When Ni [Fm-3m] is calculated with AM05, the DOS near E_F (about ±0.2 eV) is 1.664 states/eV per atom, the average band velocity magnitude at E_F is 2.862 10⁵ m/s, the spin polarisation in the vicinity of the Fermi level is -80.14 %, the G_VRH is 109.3 GPa, the VRH Young's modulus is 282.5 GPa and the elastic tensor component C11 is 315.2 GPa. Experimentally, it has a shear modulus of 76 GPa (typical value), a Young's modulus of 200 GPa (fcc, 298 K) and a C11 of 248.1 GPa (fcc, 298 K).
When LaMnO₃ [Pm3̄m] is calculated with GGA-PBE, the DOS near E_F (about ±0.2 eV) is 0.232 states/eV per atom, the spin polarisation in the vicinity of the Fermi level is -22.83 % and the largest atomic spin magnetic moment is 2.971 μ_B. Experimentally, LaMnO3 (Pnma) has an ordered moment of 3.7 μB (for Mn).
We ran DFT-LDA on NbMoN₂ [P3̄m1] and found that its DOS near E_F (about ±0.2 eV) is 0.402 states/eV per atom and its average band velocity magnitude at E_F is 5.982 10⁵ m/s.
When InLiO [P4/mmm] ((110) biaxial strain, ε = +0.8%) is calculated with DFT-LDA, the DOS near E_F (about ±0.2 eV) is 0.150 states/eV per atom, the strain-induced change in total energy is 0.828 meV atom⁻¹ and the mean in-plane stress σ_∥ (positive = tensile) is 1.447 GPa.
When CsCl-type LaHg [Pm3̄m] is calculated with WC+SOC, the DOS near E_F (about ±0.2 eV) is 1.352 states/eV per atom and the average band velocity magnitude at E_F is 3.340 10⁵ m/s.
We ran GGA-PBEsol on ScCu2 [I4/mmm] (at 15 GPa) and found that its DOS near E_F (about ±0.2 eV) is 0.361 states/eV per atom, its average band velocity magnitude at E_F is 5.191 10⁵ m/s and its melting temperature T_m is 1533 K. Experiment gives ScCu2 (I4/mmm) at ambient pressure a melting point of 1263 K.
When TaTiC₂ [P4/mmm] is calculated with SCAN, the DOS near E_F (about ±0.2 eV) is 0.278 states/eV per atom and the average band velocity magnitude at E_F is 7.438 10⁵ m/s.
We ran GGA-PBE on C15 LaNi₂ [Fd3̄m] ((111) biaxial strain, ε = +0.5%) and found that its DOS near E_F (about ±0.2 eV) is 0.585 states/eV per atom, its strain-induced change in total energy is 0.364 meV atom⁻¹ and its mean in-plane stress σ_∥ (positive = tensile) is 0.696 GPa.
We ran r²SCAN on TiVO₄ [Cmmm] and found that its DOS near E_F (about ±0.2 eV) is 0.445 states/eV per atom, its spin polarisation in the vicinity of the Fermi level is 100 % and its largest atomic spin magnetic moment is 0.889 μ_B.
We ran GGA-PBEsol on BiRuO₃ [R3c] ((0001) biaxial strain, ε = +1.5%) and found that its DOS near E_F (about ±0.2 eV) is 0.630 states/eV per atom, its strain-induced change in total energy is 5.965 meV atom⁻¹ and its mean in-plane stress σ_∥ (positive = tensile) is 5.540 GPa.
We ran GGA-PBEsol on FeCo3 [C2/m] and found that its DOS near E_F (about ±0.2 eV) is 0.942 states/eV per atom, its average band velocity magnitude at E_F is 3.078 10⁵ m/s, its spin polarisation in the vicinity of the Fermi level is -66.80 % and its largest atomic spin magnetic moment is 2.590 μ_B.
When RePt₂Ni [P4/mmm] (at the lattice parameters of FePt₂Ni) is calculated with GGA-PBEsol, the DOS near E_F (about ±0.2 eV) is 1.374 states/eV per atom, the largest atomic spin magnetic moment is 0.000 μ_B, the direction-averaged Drude plasma frequency is 6.481 eV, the intraband plasma frequency ω_p (E ∥ ab) is 6.391 eV, the Drude plasma frequency for light polarized along c is 6.659 eV and the ρ × λ (directional average) is 4.874 10⁻¹⁶ Ω m².
We ran GGA-PBE on a 2D sheet of MoReSe₄ and found that its DOS near E_F (about ±0.2 eV) is 0.471 states/eV per atom.
We ran GGA-PBEsol on LiCu5 [P6/mmm] and found that its DOS near E_F (about ±0.2 eV) is 0.297 states/eV per atom.
When Ta₆O [C2/m] ((001) biaxial strain, ε = -3%) is calculated with GGA-PBEsol, the DOS near E_F (about ±0.2 eV) is 0.516 states/eV per atom, the strain-induced change in total energy is 33.12 meV atom⁻¹ and the mean in-plane stress σ_∥ (positive = tensile) is -11.49 GPa.
We ran LAK on Zr2Rh [I4/mcm] (-1.5% biaxial strain in the (001) plane) and found that its DOS near E_F (about ±0.2 eV) is 1.146 states/eV per atom.
We ran r²SCAN+rVV10 on BiVSe₄ [P3m1] and found that its DOS near E_F (about ±0.2 eV) is 0.767 states/eV per atom, its spin polarisation in the vicinity of the Fermi level is 42.09 % and its largest atomic spin magnetic moment is 1.567 μ_B.
We ran WC on CoZn [P-6m2] (+0.75% biaxial strain in the (0001) plane) and found that its DOS near E_F (about ±0.2 eV) is 1.140 states/eV per atom, its average band velocity magnitude at E_F is 2.576 10⁵ m/s, its spin polarisation in the vicinity of the Fermi level is -60.77 % and its largest atomic spin magnetic moment is 1.327 μ_B.
We ran GGA-PBEsol on Sc3RuC4 [Immm] (-2% biaxial strain in the (001) plane) and found that its DOS near E_F (about ±0.2 eV) is 0.340 states/eV per atom, its strain-induced change in total energy is 12.39 meV atom⁻¹ and its mean in-plane stress σ_∥ (positive = tensile) is -9.161 GPa.
When TaWSe₃Te [P3m1] is calculated with GGA-PBEsol, the DOS near E_F (about ±0.2 eV) is 0.597 states/eV per atom.
When W₂MoGe₃Si₃ [Cm] is calculated with LAK, the DOS near E_F (about ±0.2 eV) is 0.078 states/eV per atom.
We ran AM05 on CoPt₂Ni [R3m] and found that its DOS near E_F (about ±0.2 eV) is 1.121 states/eV per atom, its average band velocity magnitude at E_F is 3.617 10⁵ m/s, its spin polarisation in the vicinity of the Fermi level is -57.53 % and its largest atomic spin magnetic moment is 1.962 μ_B.
We ran GGA-PBEsol on zinc blende Sn₀.₅Ge₀.₅ (at 4 gigapascals) (remark: doubtful) and found that its DOS near E_F (about ±0.2 eV) is 0.025 states/eV per atom.
We ran GGA-PBEsol on ordered Ta₀.₅Nb₀.₅O₂ [Cmmm] (at 10 gigapascals) and found that its DOS near E_F (about ±0.2 eV) is 0.452 states/eV per atom.
When MnP-type NiSi [Pnma] ((001) in-plane biaxial strain of +2%, no out-of-plane cell relaxation) is calculated with GGA-PBE, the DOS near E_F (about ±0.2 eV) is 0.267 states/eV per atom, the strain-induced change in total energy is 11.78 meV atom⁻¹ and the mean in-plane stress σ_∥ (positive = tensile) is 7.306 GPa.
When NbSiC₂ [R3m] is calculated with GGA-PBE, the DOS near E_F (about ±0.2 eV) is 0.469 states/eV per atom and the average band velocity magnitude at E_F is 3.335 10⁵ m/s.
We ran SCAN on Pd₆Ge₂Si [P6̄] ((0001) biaxial strain, ε = +1%) and found that its DOS near E_F (about ±0.2 eV) is 0.205 states/eV per atom.
When PbSi₄C₂Ge₃ [R3m] ((0001) in-plane biaxial strain of +2.4%, no out-of-plane cell relaxation) is calculated with GFN1-xTB (tight binding), the DOS near E_F (about ±0.2 eV) is 0.216 states/eV per atom.
We ran DFT-LDA on Fe₃CoB₂ [Fmm2] ((010) biaxial strain, ε = -0.8%) and found that its DOS near E_F (about ±0.2 eV) is 0.800 states/eV per atom, its spin polarisation in the vicinity of the Fermi level is -1.48 %, its largest atomic spin magnetic moment is 1.607 μ_B, its strain-induced change in total energy is 1.870 meV atom⁻¹ and its mean in-plane stress σ_∥ (positive = tensile) is -4.474 GPa.
We ran GFN1-xTB (tight binding) on SnSi₃C₂Ge₂ [Cm] (uniaxial [001] strain of -2%) and found that its DOS near E_F (about ±0.2 eV) is 0.059 states/eV per atom, its strain-induced change in total energy is 3.041 meV atom⁻¹ and its σ_uniaxial (tensile > 0) is -2.890 GPa.
When Hf₂ZrCN₂ [P3̄m1] is calculated with revPBE, the DOS near E_F (about ±0.2 eV) is 0.269 states/eV per atom.
When millerite (NiS) [R3m] is calculated with GGA-PBE, the DOS near E_F (about ±0.2 eV) is 0.460 states/eV per atom.